DFT-r2SCAN run on Co2 Ge3 Se3 (R-3) finished: volume per atom = 17.8 A^3/atom; vs experiment: Co2 Ge3 Se3 (R3): volume = 17.86 Å³/atom (diffraction)